* anti-Ruddlesden-Popper Na4OI2: DFT-r2SCAN volume per atom 24.5 Å³ per atom; vs measured: volume 25.03 Å³/atom (diffraction)